First-principles data

Crystal & Symmetry & Case & experiment & Theory & Remark & Result \\
\hline
Hg2SnSe4 & I-4 & -2% biaxial strain in the (001) plane & unstrained Hg2SnSe4 (thiogallate (defect chalcopyrite), I-4): density = 7.03 g/cm³ (directly measured density); unstrained Hg2SnSe4 (I-4): a = 5.779, c = 11.558 Å & DFT (LDA) & - & lattice constant a 5.614 Å; lattice constant c 11.68 Å; density 7.540 g/cm³; mean distance to the nearest neighbour 2.575 Å; shortest distance from Se to its first shell of neighbours 2.548 Å; longest distance from Se to its first shell of neighbours 2.646 Å \\
Bi$_5$Sb$_3$Se$_{12}$ & Pm & +3.6% shear strain between [100] and [010] & - & PBE+D3(BJ) & - & energy relative to the unstrained cell 2.993 meV/atom; shear stress 0.979 GPa \\
Cd$_5$HgS$_3$Te$_3$ & P3m1 & - & - & Stillinger-Weber (force field) & - & shear modulus (Hill average) 24.12 GPa; Young's modulus (Hill average) 62.29 GPa; elastic constant C11 80.13 GPa; elastic constant C12 33.96 GPa; elastic constant C13 32.02 GPa; elastic constant C33 91.73 GPa \\
Al$_2$PBr & P4/mmm & - & - & DFT-PBE & - & volume 19 Å³ per atom \\
FeAlN2O8 & C2 & - & - & SevenNet-l3i5 (machine-learned potential) & - & volume 11 Å³ per atom \\
rock salt scandium arsenide & Fm$\bar{3}$m & +1% biaxial strain in the (001) plane & unstrained ScAs (Fm-3m): volume = 20.39 Å³/atom (diffraction) & PET-OMat-S (machine-learned potential) & - & volume 21 Å³ per atom \\
orthorhombic Al$_3$GaInP$_5$ & Imm2 & -2.4% (010) biaxial strain & - & DFT-PBEsol & - & volume 21 Å³ per atom \\
CrTiHfN3 & I4mm & +2.25% shear strain between [110] and [001] & - & DFT-PBEsol & - & magnetic moment 0.3 μB per atom \\
spinel magnesium gallate & - & -3% biaxial strain in the (001) plane & unstrained MgGa2O4 (spinel, Fd-3m): density = 5.298 g/cm³ (X-ray density) & DFT-PBEsol & - & density 5.301 g/cm³; mean distance to the nearest neighbour 1.959 Å; shortest distance from O to its first shell of neighbours 1.954 Å; longest distance from O to its first shell of neighbours 2.031 Å; strain normal to the (001) plane 3.635 % \\
GeSi$_2$ & P$\bar{3}$m1 & +2% biaxial strain in the (0001) plane & - & GFN1-xTB (tight binding) & - & lowest optical phonon at the zone centre (negative if imaginary) 62.10 cm⁻¹ \\
Cs$_2$PbGeCl$_6$ & P4/mmm & - & - & PET-OMat-S (machine-learned potential) & - & formation energy -1.6 eV per atom \\
CuAuReCl6 & R3 & - & - & rev-vdW-DF2 & - & formation energy -0.5 eV per atom \\
NaLuS2 & R-3m & - & volume = 21.49 Å³/atom (293 K, diffraction) & optB88-vdW & - & volume 22 Å³ per atom \\
HfSiO4 & Cmmm & - & - & DFT-PBEsol & - & calculated smallest direct gap 1.849 eV \\
Mg$_3$ZnO$_4$ & Imm2 & +1% uniaxial strain along [100] & - & rSCAN & - & electron effective mass 0.33 electron masses \\
Ta2MoCd & Fm-3m & - & - & DFT-PBEsol & - & lowest optical phonon at the zone centre (negative if imaginary) 115.4 cm⁻¹ \\
W$_3$MoTe$_8$ & P$\bar{6}$m2 & - & - & r²SCAN+rVV10 & - & shear modulus (Hill average) 31.74 GPa; Young's modulus (Hill average) 75.37 GPa; elastic constant C11 136.7 GPa; elastic constant C12 28.52 GPa; elastic constant C13 11.21 GPa \\
Cd2PI & R3m & -1.5% biaxial strain in the (0001) plane & - & DFT-PBEsol & - & lowest optical phonon at the zone centre (negative if imaginary) 33.29 cm⁻¹ \\
Pt$_4$SiGe$_3$ & Pm & - & - & DFT (r2SCAN) & - & density of states within about 0.2 eV of the Fermi level 0.225 states/eV per atom \\
AlBAsSb & Pmm2 & - & - & PET-OMat-S (machine-learned potential) & - & bulk modulus 75 GPa \\
KLaZr2O6 & Pmma & - & - & SevenNet-l3i5 (machine-learned potential) & - & volume 14 Å³ per atom \\
Mg2Cd4ZnSe7 & R3m & +1% uniaxial strain along [0001] & - & DFT-PBEsol & - & calculated band gap 0.8 eV \\
MnPt2Ni9 & P4/mmm & - & - & WC & - & magnetic moment 0.8 μB per atom \\
ZrW$_2$MoS$_8$ & P$\bar{6}$m2 & - & - & DFT (LDA) & doubtful & density of states within about 0.4 eV of the Fermi level 0.121 states/eV per atom \\
GaTe (gallium telluride) & - & two-dimensional crystal, +3% uniaxial strain in its plane, at right angles to a shortest lattice vector & - & DFT (r2SCAN) & - & electron affinity 3.8 eV \\
Mg$_2$ZnO$_3$ & P$\bar{6}$m2 & - & - & SevenNet-0 (machine-learned potential) & - & volume 11 Å³ per atom \\
Sr2TiSnO6 & P4/mmm & at 4 GPa & - & DFT (LDA) & - & change in volume -2.038 % \\
MnSe (manganese selenide) & R$\bar{3}$m & - & - & DFT (LDA) & - & highest zone-centre vibration of the computed cell 186.1 cm⁻¹; largest spin moment on one atom 4.374 μB \\
Ag$_5$PS$_4$Cl$_2$ & Amm2 & +1% uniaxial strain along [001] & Ag5PS4Cl2 (Amm2): a = 7.44, b = 11.17, c = 6.3 Å (single crystal, 296 K, single-crystal X-ray diffraction, on the paper's own axes) & DFT-PBEsol & - & lattice constant a 7.280 Å; lattice constant b 11.07 Å; lattice constant c 6.130 Å; density 5.174 g/cm³; mean distance to the nearest neighbour 2.320 Å; shortest distance from Ag to its first shell of neighbours 2.459 Å \\
Hf$_2$WTiO$_8$ & C2/m & -0.8% biaxial strain in the (010) plane & - & DFT-PBE & - & lattice constant a 9.562 Å; lattice constant b 6.273 Å; lattice constant c 4.762 Å; density 8.335 g/cm³; mean distance to the nearest neighbour 2.012 Å; shortest distance from Hf to its first shell of neighbours 2.069 Å \\
ZrTaAlC & P$\bar{6}$m2 & - & - & DFT-PBE & - & formation energy -0.7 eV per atom \\
SiC2 & P-3m1 & - & - & DFT-PBEsol & without LO-TO splitting & highest zone-center phonon 1128 cm⁻¹ \\